Simulation summary

trigonal CdHg<sub>3</sub>S<sub>2</sub>Se<sub>2</sub> (#156)
functional: PET-OMAD-S (machine-learned potential)
cell volume per atom: 26.9 Å³ per atom

Mo3CrN4 (C2/m), +1.5% uniaxial strain along [0001]
functional: GGA-PBEsol
d<sub>max</sub> from Mo to its first coordination shell: 2.166 Å
average transverse strain: -0.436 %

rhombohedral ZrMoMn<sub>2</sub>Ru<sub>4</sub> (#166), -1.5% biaxial strain parallel to (0001)
functional: PET-OMat-S (machine-learned potential)
strain energy E<sub>s</sub>: 7.938 meV atom⁻¹
average in-plane stress (σ<sub>xx</sub> + σ<sub>yy</sub>)/2 (tensile > 0): -5.695 GPa

hcp Cd (P63/mmc)
functional: GGA-PBEsol
unit-cell edge length a: 3.012 Å
unit cell dimension c: 5.288 Å
mass density: 8.986 g/cm3
average nearest-neighbour interatomic distance: 3.012 Å
shortest Cd–X distance (X in the first shell): 3.012 Å
d<sub>max</sub> from Cd to its first coordination shell: 3.165 Å
experimental value: a = 2.97, c = 5.61 Å (hcp, 298 K), density 8.64 g/cm³ (hcp, 293 K)

GaSe, nanosheet
functional: PET-OMAD-S (machine-learned potential)
min. optical phonon freq. at Γ (imag. as negative): 49.61 1/cm

WMoP2I2 (P-6m2)
functional: GGA-PBE
theoretical bandgap: 0.00 eV

monoclinic Ti<sub>3</sub>NiSi<sub>4</sub> (#6), uniaxially strained by +1% along [010]
functional: r²SCAN
theoretical bandgap: 0.00 eV

W2PtNi (Pmmm)
functional: PET-OMat-S (machine-learned potential)
min. optical phonon freq. at Γ (imag. as negative): 76.13 1/cm

B6N5P (R3), -1.2% biaxial strain in the (0001) plane
functional: GGA-PBEsol
CBM effective mass: 0.40 m_e

SnGeO2 (P4/nmm), +1.6% biaxial strain in the (001) plane, other dimensions held
functional: rev-vdW-DF2
average nearest-neighbour interatomic distance: 2.181 Å
shortest O–X distance (X in the first shell): 2.128 Å
d<sub>max</sub> from O to its first coordination shell: 2.235 Å

SnSbCl (P3m1)
functional: r²SCAN+D3(BJ)
remark: doubtful: the gap is so narrow that the bands may be crossed or inverted
theoretical E<sub>g</sub> (direct): 0.617 eV

AsSbSTe<sub>2</sub>, nanosheet, in-plane ε<sub>xx</sub> = ε<sub>yy</sub> = +2%
functional: PBE+SOC
CBM depth below vacuum: 4.62 eV

CuPt-ordered InGaP<sub>2</sub> (#160)
functional: GGA-PBEsol
remark: without LO-TO splitting
top zone-centre optical mode: 351 1/cm
experimental value: InGaP2 (alloy, F-43m): highest zone-centre phonon 372 cm⁻¹ (infrared transmission)

monoclinic V<sub>2</sub>SbAsS<sub>6</sub> (#8), fixed V<sub>2</sub>PAsS<sub>6</sub> cell
functional: PBE+D3(BJ)
density of electronic states g(E) within roughly 0.2 eV on either side of the Fermi level: 0.509 states/eV per atom
degree of spin polarisation around E<sub>F</sub>: 97.80 %
maximum site-projected spin moment: 1.756 μ_B

In5BN6 (P31m)
functional: PET-MAD-S 1.6 (machine-learned potential)
min. optical phonon freq. at Γ (imag. as negative): 99.61 1/cm

Al₂GaInN₄ (P4̄2m, No. 111)
functional: PET-OMAD-S (machine-learned potential)
cell volume per atom: 11.9 Å³ per atom

WMoSe<sub>4</sub>, nanosheet
functional: HSEsol
ionization potential: 5.67 eV

trigonal Rb<sub>4</sub>PtPdC<sub>4</sub> (#164), +3% biaxial strain parallel to (0001)
functional: GGA-PBEsol
unit-cell edge length a: 5.500 Å
unit cell dimension c: 10.41 Å
mass density: 4.208 g/cm3
average nearest-neighbour interatomic distance: 2.191 Å
shortest Pt–X distance (X in the first shell): 1.960 Å
d<sub>max</sub> from Pt to its first coordination shell: 1.960 Å

rhombohedral Ga<sub>4</sub>P<sub>2</sub>AsSb (#160)
functional: GFN1-xTB (tight binding)
Hill shear modulus: 26.52 GPa
polycrystalline Young's modulus (Hill): 69.63 GPa
elastic tensor component C<sub>11</sub>: 98.97 GPa
elastic tensor component C<sub>12</sub>: 49.84 GPa
elastic tensor component C<sub>13</sub>: 34.97 GPa
elastic tensor component C<sub>33</sub>: 121.1 GPa

monoclinic InGa<sub>2</sub>AlO<sub>6</sub> (#8), +1.5% biaxial strain parallel to (001)
functional: GGA-PBEsol
strain energy E<sub>s</sub>: 4.566 meV atom⁻¹
average in-plane stress (σ<sub>xx</sub> + σ<sub>yy</sub>)/2 (tensile > 0): 4.556 GPa

trigonal B<sub>2</sub>NP (#156)
functional: GFN1-xTB (tight binding)
remark: without LO-TO splitting
top zone-centre optical mode: 938 1/cm

trigonal MgGe<sub>2</sub>SnTe<sub>5</sub> (#156)
functional: rev-vdW-DF2
unit-cell edge length a: 4.258 Å
unit cell dimension c: 16.32 Å
mass density: 6.002 g/cm3
average nearest-neighbour interatomic distance: 2.935 Å
shortest Te–X distance (X in the first shell): 2.834 Å
d<sub>max</sub> from Te to its first coordination shell: 3.254 Å

rhombohedral GaCdInO<sub>4</sub> (#160), under 7.5 GPa pressure
functional: PET-OMAD-S (machine-learned potential)
cell volume per atom: 12.2 Å³ per atom

tetragonal LiPbP (#131)
functional: GGA-PBE
remark: without LO-TO splitting
top zone-centre optical mode: 587 1/cm